Simulation summary

We ran DFT-LDA on beta-mercury(II) sulfide (#216) and found that its calculated electronic band gap is 0.0 eV. In experiments on HgS (F-43m), the optical gap is 0.54 eV (film, absorption edge from transmission and reflection).
We ran HSE06 hybrid DFT on Hf2ZrMoC4 (#47) (in the unit cell of Ti2ZrMoC4) and found that its calculated electronic band gap is 0.0 eV.
We ran rVV10 on Mg5SSe4 (#71) and found that its calculated electronic band gap is 1.7 eV.
When dry ice (carbon dioxide) (under 6 GPa) is calculated with DD-RSH-CAM, the calculated electronic band gap is 12.4 eV.
When ScGeSb (P4/nmm) is calculated with HISS, the calculated electronic band gap is 0.0 eV.
We ran HSE06 hybrid DFT on RbLiGeF6 (#149) (shear strain of +3.6% between the [0001] and [1-100] directions) and found that its calculated electronic band gap is 8.7 eV.
When ReNCl4 (I4) (at 6 GPa) is calculated with HISS, the calculated electronic band gap is 2.0 eV.
When Ti3MoGe2 (#10) is calculated with r2SCAN meta-GGA, the calculated electronic band gap is 0.0 eV.
When Ta2ZnAl (#38) (+1% isotropic strain within the (001) plane) is calculated with HSEsol, the calculated electronic band gap is 0.0 eV.
We ran optB88-vdW on rocksalt gallium mononitride (#225) and found that its calculated electronic band gap is 0.4 eV. Measurements on GaN (hexagonal) find a band gap of 3.4 eV (298 K, direct, approximate).
We ran HSE12 on ZrW2S5Se (#8) (under 4.5 GPa) and found that its calculated electronic band gap is 0.0 eV.
We ran PBEsol+SOC on LiCo2GaO4 (I-42m) and found that its calculated electronic band gap is 0.3 eV.
We ran HSE06 hybrid DFT on K2ZrF6 (P-31m) and found that its calculated electronic band gap is 9.2 eV.
We ran DFT (PBEsol) on Mg4TaVAs6 (#8) and found that its calculated electronic band gap is 0.3 eV.
We ran SCAN on ZrNi5 (#65) and found that its calculated electronic band gap is 0.0 eV. In experiments on ZrNi5 (AuBe5 type, F-43m), the band gap is 0 eV (a metal, no gap).
When Mg4SeTe3 (#160) (-2.4% biaxial strain in (0001), no Poisson relaxation) is calculated with evGW0@r²SCAN, the calculated electronic band gap is 3.7 eV.